cubic perovskite BTO | LDA | average volume per atom: 12.3 Å³ per atom; vs experiment: volume 12.87 Å³/atom (diffraction)
Bi4Sb2Te5Se (P3m1) | PBE+D3(BJ) | cell length a: 4.346 angstrom | c-axis lattice parameter: 23.55 angstrom | mass per unit volume: 7.745 g/cm^3 | average distance from each atom to its closest neighbor: 3.038 angstrom